PBE+D3(BJ) run on Hf2Zr2SnS10 (No. 164), under biaxial strain of +1.5% in the (0001) plane finished: average volume per atom = 22 A^3/atom
DFT (r2SCAN) run on Ti3Nb3Al2C4 (No. 164) finished: mean density of states in a window of roughly ±0.4 eV centred on EF = 0.309 states/eV per atom
DFT (LDA) run on InAlPSb (No. 25) finished: calculated smallest valence-to-conduction band gap at the same k-point = 0.316 eV
RPBE run on PdNiAg2 (No. 47), +1.6% biaxial strain in (010), no Poisson relaxation finished: mean density of states in a window of roughly ±0.2 eV centred on EF = 1.032 states/eV per atom, spin polarisation in the vicinity of the Fermi level = -62.30 %, maximum local spin moment = 0.496 μ_B, strain energy Es = 5.448 meV per atom, mean in-plane stress σ∥ (positive = tensile) = 3.320 GPa
DFT (PBE) run on Ti2BiAlO6 (No. 123) (remark: doubtful) finished: mean density of states in a window of roughly ±0.2 eV centred on EF = 0.071 states/eV per atom
MACE-MPA-0 (machine-learned potential) run on TaWC2 (No. 166) finished: average volume per atom = 11 A^3/atom
MACE-MPA-0 (machine-learned potential) run on Rb2Ca2AsSb (P4mm), +1.5% biaxial strain in the (001) plane, other dimensions held (remark: without LO-TO splitting) finished: highest Γ-point phonon frequency = 180 cm⁻¹
DFT (PBE) run on rock-salt ZrN (Fm-3m) finished: incompressibility = 250 GPa [measured: bulk modulus 248 GPa]
MACE-MPA-0 (machine-learned potential) run on V3B4 (No. 71), under biaxial strain of +0.8% in the (001) plane finished: strain energy Es = 2.542 meV per atom, mean in-plane stress σ∥ (positive = tensile) = 5.795 GPa
DFT (PBEsol) run on rock-salt silver(I) chloride (No. 225) finished: unit-cell parameter a = 5.444 Å, D_calc = 5.899 g/cm^3, mean NN distance = 2.722 Å [measured: a = 5.549 Å (chlorargyrite, rock salt, 299 K, X-ray diffraction), density 5.56 g/cm³ (single crystal, 293 K)]
MACE-MPA-0 (machine-learned potential) run on Mn6GaSn (No. 187), -0.8% uniaxial strain parallel to [0001] finished: strain energy Es = 0.364 meV per atom, uniaxial stress (+ tensile, − compressive) = -1.091 GPa
revPBE run on CuCoSeTe, 2D sheet (remark: doubtful) finished: work function Φ = 4.5 eV
DFT (PBEsol) run on CdZn4S5 (No. 160), +0.75% uniaxial strain parallel to [0001] finished: average volume per atom = 20 A^3/atom
DFT (PBEsol) run on PdNiGe2 (No. 31) finished: unit-cell parameter a = 3.514 Å, cell length b = 5.538 Å, cell parameter along the c axis = 5.982 Å, D_calc = 8.854 g/cm^3, mean NN distance = 2.406 Å
DFT (PBE) run on LiCdF3 (Pm-3m) finished: average volume per atom = 17 A^3/atom
DFT (PBEsol) run on SnSi2C3 (I-4m2), -1.2% biaxial strain in the (001) plane finished: electron effective mass m* = 0.30 mₑ
PET-OMat-S (machine-learned potential) run on Mn2AlNbS6 (No. 146) (remark: without LO-TO splitting) finished: highest Γ-point phonon frequency = 339 cm⁻¹
GW (G₀W₀@PBE) run on WMoTe4 (No. 8), at 4 GPa finished: calculated band gap = 0.7 eV
GW (G₀W₀@PBE) run on W2SeTe3 (No. 156) (remark: doubtful) finished: calculated band gap = 1.0 eV
MS2 run on Zr2Se3S, 2D sheet, biaxial strain ε∥ = -3% finished: electron effective mass m* = 0.33 mₑ
PBE+D3 run on CuPS2 (No. 38) finished: E_form = 0.1 eV per atom
PBE+D3(BJ) run on BiPSeTe2 (No. 160) finished: c44 = 36.16 GPa
DFT (LDA) run on Au3In4Sn2 (No. 164), P-3m1 configuration, 67% heteroatomic pairs finished: calculated band gap = 0.0 eV
RPBE run on CuTiSn (No. 186) (remark: doubtful: it includes the strain energy of another functional's geometry) finished: E_form = -0.2 eV per atom